Calculated properties

1. HfPtSe4 [P-3m1]: r²SCAN DOS near E_F (about ±0.2 eV) 0.074 states/eV per atom
2. ScSn3Si4 [Pm-3m], +1.5% biaxial strain in the (001) plane: GGA-PBEsol mean atomic volume 22.3 A^3/atom
3. Mo2S3Se [P3m1], +3.6% uniaxial strain along [1-100]: DFT-LDA hole conductivity effective mass (directional harmonic mean) 0.662 m0, total energy per atom referenced to zero strain 14.53 meV atom⁻¹, axial stress under uniaxial loading (tensile positive) 7.186 GPa
4. IrMn [P4/mmm], -3% uniaxial strain along [110]: LAK (remark: doubtful) largest on-site spin moment 3.210 μ_B
5. Li5SbO5 [C2/m]: GGA-PBEsol lowest optical-branch frequency at the BZ center (negative for an imaginary mode) 174.3 1/cm
6. Si2CGe [Cm], +2.4% uniaxial strain along [100]: r²SCAN DOS near E_F (about ±0.4 eV) 0.159 states/eV per atom
7. Ba2BiTaO6 [P4/mmm]: WC calculated bandgap 0.00 eV; vs expt.: Ba2BiTaO6 (R-3): band gap = 3.2 eV (film, 40 nm, optical absorption)
8. SrAuMnAs2 [I-4m2], +5.4% shear strain between [001] and [100]: GGA-PBEsol calculated bandgap 0.00 eV